First-principles data

[PBE] Ga₉Pt₂Y₃ (space group Immm): longest distance from Pt to its first shell of neighbours = 2.645 Å
[r2SCAN] alpha-quartz SiO₂ (space group P3₂21): calculated band gap = 6.59 eV; vs measured: band gap = 8.9 eV (hexagonal, direct)
[PBEsol] AlNi₂W (space group Fm-3m), constrained to the TiNi₂Al lattice: bulk modulus = 242 GPa
[r2SCAN] TiVCN (space group R3m), uniaxial strain ∥ [0001]: -1.2%: mean transverse strain = 0.275 %
[r2SCAN] SnVTi₂Se₈ (space group P-3m1), under biaxial strain of -3.6% in the (0001) plane: magnetic moment = 0.09 μB per atom
[HSE06@PBE] SrBiO2F, sheet: electron affinity = 3.21 eV
[PBE] Al3PAs2 (space group I-4m2), on the lattice of Ga3PAs2: mean distance to the nearest neighbour = 2.443 Å, mean distance from the Al site to its 4 nearest neighbours = 2.453 Å
[PBEsol] InF₃ (space group Pm-3m): Poisson's ratio (Hill average) = 0.329
[PET-MAD-S 1.6 (machine-learned potential)] Zn₃K₂N₂Te (space group P6/mmm), pressurized to 1 GPa: volume = 24.8 Å³ per atom
[r2SCAN] C15 Ni₂Hf: lowest optical phonon at the zone centre (negative if imaginary) = 92.38 cm⁻¹
[SevenNet-l3i5 (machine-learned potential)] InTe (space group I4/mcm), under biaxial strain of +2% in the (001) plane: energy relative to the unstrained cell = 2.238 meV/atom, mean in-plane stress, positive in tension = 0.515 GPa
[LDA+U] CdCoO2 (space group R-3m) (remark: doubtful: the run may have ended in a false, metastable or unconverged electronic or spin state): density of states within about 0.2 eV of the Fermi level = 1.018 states/eV per atom, mean Fermi velocity = 0.746 10⁵ m/s, spin polarisation near the Fermi level = -99.60 %
[PBEsol] Zn₂CdMgO₄ (space group P3m1): elastic Debye temperature = 335.9 K
[PBEsol] YScInN3 (space group P3m1): electron effective mass = 0.46 electron masses
[PBEsol] In4GaAl2P7 (space group R3m), -3% uniaxial strain along [0001]: lattice constant a = 4.057 Å, lattice constant c = 67.12 Å, density = 4.164 g/cm³, mean distance to the nearest neighbour = 2.408 Å, shortest distance from Al to its first shell of neighbours = 2.325 Å, longest distance from Al to its first shell of neighbours = 2.426 Å
[r2SCAN] Ga₂PtLi (space group Fm-3m): volume = 14.3 Å³ per atom; vs measured: volume = 13.87 Å³/atom (diffraction)
[MACE-MPA-0 (machine-learned potential)] ScBP2 (space group Cm): lowest optical phonon at the zone centre (negative if imaginary) = 85.48 cm⁻¹
[PBEsol] Y₂CO (space group R-3m): density = 5.739 g/cm³, mean distance to the nearest neighbour = 2.450 Å, lattice constant a = 3.489 Å, lattice constant c = 16.95 Å, mean distance from the Y site to its 6 nearest neighbours = 2.460 Å
[PBEsol] rock-salt VC: formation energy = -0.49 eV per atom; vs measured: formation enthalpy = -100.9 kJ/mol (NaCl type)
[PET-OMAD-S (machine-learned potential)] Zr4AlInN2 (space group P-6m2): volume = 16.6 Å³ per atom
[PET-OMAD-S (machine-learned potential)] monoclinic TaLaO₄ (space group P2₁/c), uniaxial strain ∥ [010]: +1%: volume = 14.4 Å³ per atom; vs measured: unstrained TaLaO4 (P21/c): volume = 13.63 Å³/atom (diffraction)
[PBE] Zn₄SbB₃O₁₀ (space group Cm): calculated band gap = 2.35 eV
[PBE] ordered Ga₀.₅Al₀.₅P (space group P-4m2), under biaxial strain of -1% in the (001) plane (remark: without LO-TO splitting): highest zone-center phonon = 428 cm⁻¹
[BLYP] Al₂GaSrAs (space group P3m1): density of states within about 0.2 eV of the Fermi level = 0.190 states/eV per atom
[LDA] Ga4P3As (space group Cm): calculated smallest direct gap = 1.036 eV
[HSE06@PBE] CdBeSeS (space group Pmm2): calculated smallest direct gap = 2.523 eV
[SevenNet-l3i5 (machine-learned potential)] Hf₃SrBa₂O₉ (space group P-3m1): lowest optical phonon at the zone centre (negative if imaginary) = -46.03 cm⁻¹
[GFN1-xTB (tight binding)] ordered Hf₀.₂₅Ti₀.₇₅O₂ (space group C222), uniaxial strain ∥ [010]: +2.4% (remark: doubtful): hole mass (harmonic mean over directions) = 3.893 m_e
[HSE06@PBE] MgLa2S4 (space group Fd-3m), at 3 GPa: calculated smallest direct gap = 2.567 eV
[LDA] AgLaO₂ (space group P6₃/mmc): calculated band gap = 2.92 eV
[r2SCAN] Al₂CuNi (space group P4/mmm), uniaxial strain ∥ [001]: +2% (remark: without LO-TO splitting): highest zone-center phonon = 347 cm⁻¹
[LDA] ZrV₃Se₆Te₂ (space group Pm), constrained to the Hf₃ZrSe₆Te₂ lattice: magnetic moment = 0.31 μB per atom